DFT results

Ga2AlNSb2 (Imm2, no. 44); mBEEF; density of electronic states g(E) within roughly 0.2 eV on either side of the Fermi level: 0.110 states/eV per atom
Sr2AuGa3 (P-6m2, no. 187); HSE06 hybrid DFT (remark: doubtful: it includes the strain energy of another functional's geometry); heat of formation: -0.56 eV atom⁻¹
NiPdSi4 (P4/mmm); r2SCAN meta-GGA; density of electronic states g(E) within roughly 0.4 eV on either side of the Fermi level: 0.272 states/eV per atom
SrRuTeO6 (P312); HSEsol; net spin moment: 0.22 Bohr magnetons per atom
Mo3P (Pm-3n, no. 223); HSE06 hybrid DFT; calculated VBM–CBM gap: 0.00 eV [expt.: Mo3P (I-42m): band gap = 0 eV (a metal, no gap)]
ZnZrN2 (I-42d, no. 122); HSE06 hybrid DFT; calculated minimum direct energy gap: 3.529 eV
RbIBr2 (R-3m, no. 166), using the KIBr2 cell parameters; HSE06 hybrid DFT; calculated minimum direct energy gap: 3.151 eV
Ta2NbWSe6 (R3); PET-OMAD-S (machine-learned potential) (remark: doubtful: the cell is unstable against strain in DFT); elastic tensor component C44: 109.3 GPa; Poisson's ratio (Hill): 0.285; aggregate compressional wave velocity VP: 4.636 km/s; transverse sound velocity vt of the polycrystalline aggregate: 2.544 km/s; ΘD (elastic): 313.4 K
WMoSi4 (P4/nmm); PET-OMat-S (machine-learned potential); K0: 209 GPa
Pd3FeCu2 (P4/mmm, no. 123); DFT (PBEsol); net spin moment: 0.64 Bohr magnetons per atom
Rb2CdZrO4 (I-4); DFT (PBEsol); low-frequency dielectric constant: 10.0
ordered BaCaSi0.5Ge0.5O4 (Pm, no. 6); r2SCAN meta-GGA; calculated VBM–CBM gap: 4.83 eV
MgCd3Hg2S6 (P3m1, no. 156); PET-OMAD-S (machine-learned potential); atomic volume: 24.6 Å^3/atom
BaYF5 (P4/mmm, no. 123), (001) in-plane biaxial strain of -1.5%; DFT (PBEsol); strain-induced change in total energy: 4.005 meV per atom; mean in-plane stress σ∥ (positive = tensile): -3.176 GPa
ZrCrN (P4/nmm, no. 129); HSE06 hybrid DFT; density of electronic states g(E) within roughly 0.2 eV on either side of the Fermi level: 0.377 states/eV per atom
Ag3CuCl4 (I-42m, no. 121), (100) plane strained biaxially by +3.6%, remaining dimensions unchanged; DFT (PBEsol) (remark: without LO-TO splitting); highest Γ-point phonon frequency: 213 cm-1
Ta3VC2Si2 (Pm, no. 6); optB88-vdW; atomic volume: 13.4 Å^3/atom
Cs4AuLiAs2 (C2/m, no. 12); r2SCAN meta-GGA; density: 5.015 g/cm^3; mean NN distance: 3.140 Å; cell length a: 8.224 Å; lattice constant b: 11.21 Å; cell parameter along the c axis: 6.357 Å; conventional-cell β: 90.16 °
Na5Li3S4 (Pm); DFT-LDA (remark: doubtful: it includes the strain energy of another functional's geometry); energy relative to the composition-weighted average of Li2S and Na2S in their Pnma forms: 6.938 meV per atom
Mg2PtZn3 (R-3m, no. 166); HSE06 hybrid DFT; K0: 95 GPa
CTe2 (Pa-3, no. 205); vdW-DF2; atomic volume: 41.3 Å^3/atom
AgZnNO4 (I-4, no. 82); DFT (PBEsol); heat of formation: -0.37 eV atom⁻¹
Cu2ZnSnS4 (I-4); evGW0@r²SCAN; calculated VBM–CBM gap: 1.02 eV
Ti2NbAl5 (Pmmm, no. 47); MACE-MPA-0 (machine-learned potential); atomic volume: 16.1 Å^3/atom
ordered In0.5Al0.25Ga0.25Se (Cm, no. 8); r2SCAN meta-GGA; electron effective mass: 0.27 mₑ
Na2GeN2 (I4/mmm, no. 139); GAM; K0: 34 GPa
Ba2CaTa2O8 (R-3m, no. 166); WC; atomic volume: 16.4 Å^3/atom
ordered PbSe0.5Te0.5 (P-6m2, no. 187); r2SCAN meta-GGA; lowest zone-centre optic mode frequency (negative when imaginary): 18.16 cm-1
HfS2 (C2/m, no. 12); DFT (PBEsol) (remark: without LO-TO splitting); highest Γ-point phonon frequency: 401 cm-1 [expt.: HfS2 (P-3m1): highest zone-centre phonon = 336 cm⁻¹ (single crystal, Raman scattering)]
ordered AlAs0.25Sb0.75 (I-42m, no. 121), using the Ga4AsSb3 cell parameters; DFT (PBEsol); mean NN distance: 2.536 Å; average nearest-neighbor distance at the 4-coordinate Al site: 2.601 Å
KNa2BiBr6 (R3, no. 146), (0001) in-plane biaxial strain of +1.6%; DFT-LDA; atomic volume: 31.2 Å^3/atom
Cd5Hg2S6Se (Imm2, no. 44), uniaxial [100] strain of +2%, laterally clamped; Stillinger-Weber (force field); lowest zone-centre optic mode frequency (negative when imaginary): 39.87 cm-1